First-principles data

MS2 run on SnBr2 (space group P-3m1) finished: calculated energy band gap = 2.07 eV [measured: SnBr2 (Pnma): band gap = 3.4 eV (powder, 300 K, diffuse reflectance)]
HISS run on Tl5LaS4(110) surface (space group C2/m), 8.1 Å film finished: calculated energy band gap = 2.20 eV
HSE12s run on AlTa4Si(100) surface (space group I422), 6.2 Å film finished: calculated energy band gap = 0.00 eV
DFT-HSE06 run on Ir5Mn(010) surface (space group Cmmm), 11.4 Å film finished: calculated energy band gap = 0.00 eV
AM05 run on L12 Ni3Si finished: calculated energy band gap = 0.00 eV [measured: band gap = 0 eV (metallic, no gap)]
BEEF-vdW run on Au2Ag (space group I4/mmm), (001) surface, 12.3 Å film finished: calculated energy band gap = 0.00 eV
HISS run on GeO2(001) surface (space group C2/m), 10.5 Å film finished: calculated energy band gap = 5.71 eV [measured: bulk GeO2 (rutile, P42/mnm): optical gap = 5.35 eV (direct-allowed transition)]
HSEsol run on Mo2TaN3(10-10) surface (space group P-31m), 8.6 Å film finished: calculated energy band gap = 0.00 eV
DFT-HSE06 run on ZnCr4C2P (space group P-6m2) finished: calculated energy band gap = 0.00 eV
DFT (LDA) run on NiHfAs2, (100) film, about 10 Å thick (on the ordered crystal's own axes), with Bi for the outermost As finished: calculated energy band gap = 0.00 eV
DFT-HSE06 run on Cd2Mg2S2TeSe (space group Pm) finished: calculated energy band gap = 2.13 eV
HISS+SOC run on AgBiSF2 (space group Cmcm) finished: calculated energy band gap = 3.35 eV
WC run on Cs2CaI4 (space group I4/mmm) finished: calculated energy band gap = 3.60 eV
DFT-HSE06 run on Ga2S3 (space group Cm), (010) surface, 5.5 Å film finished: calculated energy band gap = 2.28 eV [measured: bulk Ga2S3 (Cc): band gap = 3.2 eV]
DFT-PBEsol run on CuPdBa2P2(11-20) surface (space group P-6m2), 4.2 Å film finished: calculated energy band gap = 0.00 eV
DFT-r2SCAN run on AuSrP(001) surface (space group P2_13), 13.1 Å film finished: calculated energy band gap = 0.23 eV
DFT-HSE06 run on Hf4RhCu (space group P4/mmm) finished: calculated energy band gap = 0.00 eV
DFT-HSE06 run on AlIn2NP2(010) surface (space group Imm2), 9.8 Å film finished: calculated energy band gap = 0.75 eV
DFT-HSE06 run on Ga3NiSc3Ge2 (space group P-62m) finished: calculated energy band gap = 0.00 eV
DFT-PBEsol run on Nb(10-10) surface (space group P6_3/mmc), 14.1 Å film finished: calculated energy band gap = 0.00 eV [measured: bulk Nb (Im-3m): band gap = 0 eV (a metal, no gap)]
optB86b-vdW run on AcHO2(100) surface (space group P2_1), 8.5 Å film finished: calculated energy band gap = 2.77 eV
DFT-HSE06 run on ZrTe2 (space group C2/m), (010) surface, 3.9 Å film finished: calculated energy band gap = 1.02 eV
TASK run on ZrS2I2 (space group C2/m) finished: calculated energy band gap = 2.05 eV
DFT-r2SCAN run on Mg2Pb3BaF12 (space group Amm2) finished: calculated energy band gap = 5.63 eV